Calculations on Zn2Pd4Sc3 (space group C2/m, No. 12) with r²SCAN yield a volume of 16.8 Å³/atom.
Calculations on Cr2BaO5 (space group Pmmn, No. 59) (+1.5% uniaxial strain along [001]) with HSE06 yield a volume of 14.3 Å³/atom.
Calculations on Ta2MoS2Se4 (space group P3m1) with rev-vdW-DF2 yield a volume of 21.2 Å³/atom.
With SCAN+rVV10, we obtain for RuTeSe (space group P2/m, No. 10) a volume of 20.5 Å³/atom.
Calculations on Bi4SSeTe4 (space group R3m, No. 160) (-2% uniaxial strain along [11-20]) with rev-vdW-DF2 yield a volume of 31.9 Å³/atom.
With MACE-MPA-0 (machine-learned potential), we obtain for Sr2BaS3 (space group C2/m, No. 12) a volume of 29.9 Å³/atom.
With HSE12s, we obtain for Hf2BiKO6 (space group R3, No. 146) a volume of 13.8 Å³/atom.
With PBEsol, we obtain for BaSbAs (space group P21/m, No. 11) (-0.5% uniaxial strain along [001]) a volume of 31.1 Å³/atom.
Calculations on MgHg3Se4 (space group R3m) with PET-OMAD-S (machine-learned potential) yield a volume of 28.1 Å³/atom.
Calculations on Mg4SrO5 (space group C2/m, No. 12) with r²SCAN yield a volume of 11.2 Å³/atom.
Calculations on HfTi2PdNi3P4 (space group Pm) (+2% biaxial strain in the (001) plane) with PET-MAD-S 1.6 (machine-learned potential) yield a volume of 14.5 Å³/atom.
With r²SCAN, we obtain for CoTi4S8 (space group C2/m, No. 12) (remark: doubtful) a volume of 17.7 Å³/atom.
Calculations on NaLiZnTe2 (space group I-4m2) with LDA yield a volume of 24.4 Å³/atom.
Calculations on AlSc6N7 (space group I4/mmm, No. 139) (at 6 GPa) with r²SCAN yield a volume of 10.8 Å³/atom.
Calculations on PrRbS2 (space group R-3m, No. 166) with PBEsol yield a volume of 28.2 Å³/atom. Experiment gives PrRbS2 (R-3m) a volume of 29.44 Å³/atom (293 K, diffraction).
Calculations on Au2BaSiS3Se (space group C2, No. 5) (C2 order with 50% unlike pairs) with HSE06 yield a volume of 25.8 Å³/atom.